NaScSe2 [R-3m]; PW91; hole mass (harmonic mean over directions): 0.369 m_e
GaBAs2 [P-4m2], -1.2% biaxial strain in the (001) plane; DFT (PBE); volume: 18.3 Å³/atom
D019 Ni3Zr [P63/mmc]; DFT (r2SCAN); volume: 12.8 Å³/atom; vs lab value: volume 13.27 Å³/atom (diffraction)
CSi7 [I-42m]; DFT (r2SCAN); density: 2.527 g/cm³; mean distance to the nearest neighbour: 2.096 Å; lattice constant a: 5.174 Å; lattice constant c: 10.24 Å; mean distance from the C site to its 4 nearest neighbours: 1.947 Å